First-principles data

When tetragonal perovskite BaPbO₃ is calculated with AM05, the mean atomic volume is 16 Å³ per atom. Experiment gives BaPbO3 (C2/m) a volume of 15.47 Å³/atom (diffraction).